DFT results

Within PBE, AgCs in P42/nnm, tetragonal is found to have a calculated bandgap of 0.00 eV.
Cl6K2Ni in P-3m1, trigonal was studied in r2SCAN+rVV10, where its volumetric mass density equals 2.67 g/cm3 and its E_coh equals 3.05 eV per atom.
Within HSE06, BaN2Se2Ti2 in Immm, orthorhombic is found to have a magnetization M of 0.00 μB per atom.
As5Br21Pd3 in P-1, triclinic was studied in HSE06, where its calculated smallest direct gap equals 2.41 eV.
Within r2SCAN, Ga3Pt5 in Cmmm, orthorhombic is found to have a volumetric mass density of 16.53 g/cm3, an energy above the convex hull of competing phases of 23 meV per atom, an E_coh of 5.20 eV per atom and a density of states at the Fermi energy of 0.32 per eV per atom.
CFe2SiU in Cmcm, orthorhombic was studied in PBE, where its volumetric mass density equals 10.00 g/cm3, its energy above the convex hull of competing phases equals -39 meV per atom, its E_coh equals 6.09 eV per atom and its density of states at the Fermi energy equals 1.25 per eV per atom.
Within r2SCAN+rVV10, ILa2Ru2 in P63/mmc, hexagonal is found to have a volumetric mass density of 7.02 g/cm3, an energy above the convex hull of competing phases of 8 meV per atom, an E_coh of 5.32 eV per atom and a density of states at the Fermi energy of 0.49 per eV per atom.
Rb2CrO4 in P-3m1 was studied in r2SCAN, where its volumetric mass density equals 3.50 g/cm3 and its E_coh equals 4.45 eV per atom. In the lab, Rb2CrO4 (Pnma) shows a density of 3.518 g/cm³ (298 K).
Within r2SCAN+rVV10, AsCrMg in P4/nmm, tetragonal is found to have a mean atomic volume of 17.4 Å3/atom.
Br2P4S6 in P1, triclinic was studied in r2SCAN+rVV10, where its enthalpy of formation equals -0.16 eV per atom.
La2MoO6 in I-42m, tetragonal was studied in PBE, where its mean atomic volume equals 16.8 Å3/atom. Experiment gives it a volume of 14.85 Å³/atom (diffraction).
Within r2SCAN, B2Fe in Pnma, orthorhombic is found to have a calculated smallest direct gap of 0.78 eV.
Within r2SCAN, CaNaO4Sb in P2/c, monoclinic is found to have a volumetric mass density of 3.74 g/cm3 and an E_coh of 4.57 eV per atom.
BHgMn3 in Pm-3m, cubic was studied in r2SCAN, where its magnetization M equals 2.00 μB per atom.
Within PBE, CrCsF6Mn in F-43m, cubic is found to have a mean atomic volume of 15.9 Å3/atom.
Bi2CoFeO6 in I4mm, tetragonal was studied in HSE06, where its HSE06 band gap equals 2.76 eV.
ZrI2 in R-3 was studied in r2SCAN+rVV10, where its maximum local magnetic moment equals 0.28 μ_B, its volume magnetization μ0M equals 0.04 T and its magnetic energy difference ΔE = E_other − EFM (lowest-energy other order) equals 23 meV per magnetic atom.
Within PBE, B2CTb in Pbam, orthorhombic is found to have a volumetric mass density of 7.34 g/cm3, an energy above the convex hull of competing phases of -13 meV per atom and a density of states at the Fermi energy of 0.21 per eV per atom.
LaRhTe in P63mc, hexagonal was studied in r2SCAN, where its enthalpy of formation equals -1.28 eV per atom.
Within PBE, soluble anhydrite (CaO4S) in P6222, hexagonal is found to have a calculated smallest direct gap of 5.67 eV.
Ba2CoO6W in Fm-3m, cubic was studied in PBEsol+U+V, where its average U value from linear response theory equals 7.91 eV and its average intersite interaction V with the ligands from linear-response theory equals 1.03 eV.
Within a test of r2SCAN+U's magnetic order (no splitting calculated), InMnO5Sr2 in Ima2, orthorhombic is found to have a HSE06-calculated average altermagnetic (AM) splitting of opposite-spin bands of 0.000 eV.
Within r2SCAN, Al8Fe4Ti in I4/mmm, tetragonal is found to have an enthalpy of formation of -0.32 eV per atom.
CoHMn2O6 in Pmn21, orthorhombic was studied in r2SCAN+U, where its maximum local magnetic moment equals 2.52 μ_B, its volume magnetization μ0M equals 0.00 T and its magnetic energy difference ΔE = E_other − EFM (lowest-energy other order) equals -2 meV per magnetic atom.
Within PBE, AsBiTe in P21/m, monoclinic is found to have a volumetric mass density of 7.20 g/cm3, an energy above the convex hull of competing phases of 117 meV per atom, an E_coh of 2.66 eV per atom and a density of states at the Fermi energy of 0.14 per eV per atom.
Within r2SCAN, Fe3OsN4 in I-42m is found to have a maximum local magnetic moment of 3.23 μ_B, a volume magnetization μ0M of 1.27 T, a Fermi-level spin polarization magnitude of 99 % and a magnetic energy difference ΔE = E_other − EFM (lowest-energy other order) of 33.5 meV per magnetic atom.
Within r2SCAN, chalcopyrite BCuS2 is found to have a volumetric mass density of 4.09 g/cm3, an energy above the convex hull of competing phases of -16 meV per atom and an E_coh of 4.44 eV per atom.
BaTiN2 in Cmce was studied in r2SCAN, where its magnetization M equals 0.00 μB per atom.
Within r2SCAN+rVV10, Cl3NbS in C2/c, monoclinic is found to have a volumetric mass density of 3.14 g/cm3, an energy above the convex hull of competing phases of 21 meV per atom and an E_coh of 4.19 eV per atom.
Within r2SCANh, α-GaGeTe is found to have a magnetization M of 0.00 μB per atom.
Within PBEsol, F3TlZn in Pm-3m, cubic is found to have a calculated bandgap of 3.82 eV.
tetragonal Na3SbS4 in P-421c (ion: Na, by: vacancy, directions: 1) was studied in a learned potential (on structures that it relaxed and DFT didn't), where its vacancy-mediated Na migration barrier (MLIP) equals 0.06 eV.